ScInSi2O7 (C2/c); DFT (PBEsol); calculated energy gap: 3.55 eV
SiGe (Cm); GFN1-xTB (tight binding); V/N: 23.1 Å^3/atom
zircon-type lutetium vanadate; DFT (PBE); minimum optical phonon frequency ω_min at the Γ point (imaginary modes negative): 94.79 cm^-1
GeBi2Sb2Te7 (P-3m1), +1.5% uniaxial deformation along [11-20]; HSE06@PBE (remark: doubtful: the step to a band edge, which was taken from another method's bands, may not hold here); calculated energy gap: 0.36 eV
Y2ScInN4 (C2/m), (100) in-plane biaxial strain of +2%, no out-of-plane cell relaxation; DFT-LDA; E_strain: 14.42 meV atom⁻¹; mean in-plane stress (negative in compression): 8.671 GPa
Sr2Ti2As2OF2 (I4/mmm); DFT (PBEsol); DOS within ~0.2 eV of E_F: 0.412 states/eV per atom
CdZnTe2 (R3m), under +1.2% shear between [1-100] and [0001]; PET-OMat-S (machine-learned potential); E_strain: 0.210 meV atom⁻¹; shear stress τ: 0.172 GPa
Pd2Ir2GeSi (P-6m2); DFT (PBE); DOS within ~0.2 eV of E_F: 0.532 states/eV per atom
ScIn3Ga2N6 (Cm), same cell size and shape as ScIn3Al2N6; BLYP (remark: doubtful); hole eff. mass (directional harmonic avg.): 1.268 m₀
CsLiTe2 (P63/mmc); DFT (PBE); ΔE_f: -0.68 eV atom⁻¹
Ca2TiCrO6 (P4/mmm); DFT (PBEsol); ΔE_f: -2.81 eV atom⁻¹
B2 rubidium iodide; DFT (PBE); V/N: 45.2 Å^3/atom; vs experiment: RbI (Fm-3m): volume = 49.21 Å³/atom (diffraction)
BaCdPF (P4/nmm); GW (G0W0 from PBE); calculated energy gap: 1.86 eV
manganese disulphide (Pa-3), opposite spins on successive (001) layers; DFT-LDA; DOS within ~0.4 eV of E_F: 0.796 states/eV per atom; largest on-site spin moment: 1.249 μB; energy difference ΔE with respect to the ferromagnetically initialised state: 19.46 meV per Mn atom; vs experiment: MnS2 (pyrite, Pa-3): ordered moment = 5 μB (for Mn)
W (Im-3m); DFT (PBEsol); V/N: 15.7 Å^3/atom; vs experiment: volume = 15.85 Å³/atom (diffraction)
Zr4Se3Te5 (Pm), same cell size and shape as Mo4Se3Te5; DFT (PBE) (remark: doubtful); DOS within ~0.4 eV of E_F: 0.808 states/eV per atom